DFT results

When the In4GaP5 (11-20) surface [R3m] (thickness t = 8.3 Å) is calculated with PBE+D3(BJ), the ionization energy is 5.39 eV.
When Sn on the Nb site in HfTaNbC3 [I4mm] (1-in-5 replacement) is calculated with PET-OMAD-S (machine-learned potential), the energy of substitution is 5.21 eV.
We ran LDA+U on the (101) surface of CuO [P42/mmc] (10.1 Å film) and found that its workfunction is 5.58 eV. In experiments on CuO (C2/c), the work function is 5.34 eV (photoelectric threshold of semiconductor, surface possibly not fully clean).
We ran LDA on a neutral Sn vacancy in VSnO4 [Cmmm] (24-atom host supercell) and found that its net spin magnetization integrated over the cell is 0.000 Bohr magnetons and its highest spin magnetic moment among all atomic sites is 0.001 Bohr magnetons.
We ran GGA-PBE on ScGa2AlN4 [P-42m] and found that its computed VBM–CBM gap is 2.59 eV.
When YSc3Cu4 [Im-3m] is calculated with PET-OMAD-S (machine-learned potential), the formation energy per atom is -0.24 eV/atom.
When the ScInO3 (0001) surface [R-3] (thickness t = 9.7 Å) is calculated with GGA-PBE, the average distance from each atom to its closest neighbor is 2.076 Å, the film thickness measured between the outermost atomic centers is 7.508 Å and the minimum atomic pair distance r_min is 2.005 Å.
When Sr2CaF6 [P-3m1] is calculated with PW91, the electron effective mass is 0.53 m_0.
When the TiGaSb (100) surface [Fdd2] (thickness t = 6.7 Å) is calculated with rev-vdW-DF2 (remark: doubtful: it includes the strain energy of another functional's geometry), the E_surf is 1.25 J m-2.
We ran HSE on Sc6InGaN8 [Immm] (remark: doubtful: it includes the strain energy of another functional's geometry) and found that its energy relative to the composition-weighted average of Sc3InN4 and Sc3GaN4 in their Cmmm forms is 7.552 meV atom⁻¹.
We ran GGA-PBEsol on the hexagonal-diamond germanium (10-10) surface (slab thickness 10.4 Å, H-passivated) and found that its computed VBM–CBM gap is 0.65 eV.
We ran r²SCAN on N on the O site (site 2 of 8) in HfTi3O8 [Cm] (N doping level: 12.5%) (remark: doubtful) and found that its computed width of the largest electronic gap close to E_F is 0.998 eV.
We ran GGA-PBEsol on Pb on the Al site in rhombohedral BiAlO3 (1-in-8 replacement) and found that its length of lattice vector a is 5.483 Å, its lattice parameter c is 13.34 Å, its average distance from the dopant site to its 6 nearest neighbors is 2.250 Å and its relative variation of the volume per atom is 5.294 %.
We ran HSE on the (001) surface of ZrOS [P213] (11.4 Å film) and found that its ionization energy is 5.34 eV.
When Y3In2AlGa2N8 [Cm] is calculated with GGA-PBEsol (remark: doubtful), the electron effective mass is 0.19 m_0.
We ran GGA-PBE on SnGeO4 [I41md] and found that its length of lattice vector a is 6.617 Å, its lattice parameter c is 6.150 Å, its calculated density is 6.299 g/cm³, its average distance from each atom to its closest neighbor is 1.933 Å and its minimum atomic pair distance r_min is 1.892 Å.
We ran r²SCAN on Co3S4 [I41/amd] and found that its length of lattice vector a is 6.540 Å and its lattice parameter c is 9.258 Å.
We ran GGA-PBEsol on scandium orthoniobate [Pc] and found that its mean interatomic distance between niobium and its 7 nearest neighbouring atoms is 2.063 Å.
We ran optB86b-vdW on D019 Zr3Al (remark: doubtful: it includes the strain energy of another functional's geometry) and found that its formation energy per atom is -0.30 eV/atom.
When MgCu4Sn [F-43m] is calculated with GGA-PBEsol, the length of lattice vector a is 6.980 Å. When it is measured, a = 7.042 Å.
We ran GGA-PBEsol on the (100) surface of Pd2GeSi [Pmn21] (5.1 Å film) and found that its density of states N(E) averaged over approximately E_F ± 0.2 eV is 0.379 states/eV per atom.
When the Ru2PtNi (110) surface [Pmmm] (thickness t = 6.5 Å) is calculated with r²SCAN, the E_surf is 2.12 J m-2.
We ran GGA-PBEsol on a freestanding sheet of tantalum disulphide (with +4% equibiaxial strain applied in the sheet plane) and found that its workfunction is 6.06 eV.
When Ga on the Sn site (site 1 of 2) in ε-AuSn2 (1-in-16 replacement) is calculated with r²SCAN (remark: doubtful: the average over energy may be far from the value at the Fermi level itself, and can even change the other way), the density of states N(E) averaged over approximately E_F ± 0.4 eV is 0.325 states/eV per atom.
When CuAl4 [C2/m] is calculated with PBE+D3, the density of states N(E) averaged over approximately E_F ± 0.2 eV is 0.343 states/eV per atom.
We ran GGA-PBE on the (010) surface of PdNiGe2 [Pmc21] (18.0 Å film) (remark: doubtful: it includes the strain energy of another functional's geometry) and found that its E_surf is 1.41 J m-2.
When P substituting for O in Si2N2O [Cmc21] (1 in 6) is calculated with GGA-PBEsol, the length of lattice vector a is 9.152 Å, the lattice constant b is 5.504 Å, the lattice parameter c is 4.860 Å, the average distance from the dopant site to its 2 nearest neighbors is 2.188 Å and the relative variation of the volume per atom is 1.988 %.
We ran PW91 on Ge on the B site in a sheet of boron antimonide (1-in-16 replacement) (remark: doubtful) and found that its ionization energy is 4.52 eV.
When P on the O site (next to 1 Ir) in Ba2IrO4 [I4/mmm] (1-in-20 replacement) is calculated with GGA-PBEsol (remark: doubtful: it includes the strain energy of another functional's geometry), the energy of substitution is 4.63 eV.
When Sn3SiO8 [P2] is calculated with PBE+D3, the computed VBM–CBM gap is 1.65 eV.
We ran GGA-PBEsol on NaLiSe [F-43m] and found that its computed VBM–CBM gap is 2.39 eV.
We ran PBE+D3(BJ) on As substituting for Se (site 1 of 3) in In3GaTeSe3 [P3m1] (1 in 12) (remark: doubtful) and found that its energy of substitution is 1.14 eV.